- PtNiSi (space group P4/nmm): r2SCAN meta-GGA resistivity at 300 K 10 μΩ cm [expt.: PtNiSi (P-62m): resistivity 273 μΩ cm (polycrystal, 300 K, four-probe)]